Calculated properties

A neutral nitrogen vacancy (next to 2 Al and 2 Ga) in ScGa3Al2N6 (Cm, No. 8) (36-atom supercell) was studied in DFT-r2SCAN, where its mean outward shift of the defect site's first shell of neighbours equals -0.018 Å and its largest shift of a host atom equals 0.176 Å.
Within DFT-PBE, neutral tin on the germanium site (site 1 of 2) in ordered Sn0.25Ge0.75O2 (Cmmm, No. 65) (24-atom supercell, referenced to the pure elements) (remark: doubtful: it includes the strain energy of another functional's geometry) is found to have a formation energy of 0.55 eV.
A neutral Cl vacancy in rock-salt AgCl (Fm-3m) (32-atom cell) was studied in GFN1-xTB (tight binding), where its theoretical widest gap near the Fermi level equals 1.651 eV and its theoretical gap between filled and empty levels equals 0.000 eV. Experiment gives undoped AgCl (rock-salt, Fm-3m) a band gap of 3.3 eV (indirect).
Within DFT-HSE06, a (001)-oriented surface of clinoenstatite-type magnesium metagermanate (10.2 Å thick layer) is found to have a theoretical band gap of 4.18 eV. In experiments on bulk MgGeO3 (Pbca), the optical gap is 5.68 eV (polycrystal, 295 K, diffuse reflectance).
Within DFT-r2SCAN, the (11-20) surface of GeSiCSn (R3m) (7.5 Å film) is found to have a surface energy of 1.25 J/m2.
Within DFT-PBE, a neutral nitrogen self-interstitial in Nb3CN2 (P-6m2, No. 187) (24-atom supercell, referenced to the pure elements) is found to have a formation energy of 2.32 eV.
Within DFT-PBEsol, scandium-site titanium in RbCdScN2 (P-4m2, No. 115) (25% Ti doping) is found to have a theoretical widest gap near the Fermi level of 0.496 eV and a theoretical gap between filled and empty levels of 0.000 eV.
A neutral oxygen interstitial defect in ordered AlP0.4As0.6 (R3m, No. 160) (40-atom supercell, referenced to the pure elements) was studied in DFT-r2SCAN, where its formation energy equals -2.09 eV.
Ba2Mg4Pb3Sb (P-4m2, No. 115) was studied in r2SCAN+rVV10, where its density of states within about 0.4 eV of the Fermi level equals 0.193 states/eV per atom.
Within r2SCAN+rVV10, a (110)-oriented surface of CsCl-type TiFe (12.4 Å thick layer) is found to have a density of states within about 0.2 eV of the Fermi level of 0.578 states/eV per atom.
Within DFT-HSE06, a neutral sulfur vacancy in bismuth oxysulfide (Bi2O2S) (I4/mmm, No. 139) (25-atom supercell) is found to have a theoretical widest gap near the Fermi level of 1.304 eV and a theoretical gap between filled and empty levels of 0.000 eV.
Within DFT (LDA), a (11-20)-oriented surface of CoNi (R-3m, No. 166) (6.1 Å thick layer) (remark: doubtful) is found to have a spin polarisation near the Fermi level of -75.08 %.